DFT results

C15 Laves phase CeIr$_2$ was studied in r2SCANh, where its magnetization M equals 0.30 μB per atom.
Within r2SCAN0, magnesium thiogallate (C2/c, No. 15) is found to have a theoretical band gap of 4.32 eV.
barium ferrite (P6$_3$/mmc, No. 194) was studied in r2SCANh, where its formation energy equals -1.93 eV/atom.
Within MS2, C15 ZrZn$_2$ is found to have a volume of 16.2 Å³ per atom. Experimentally, ZrZn2 (Fd-3m) has a volume of 16.86 Å³/atom (diffraction).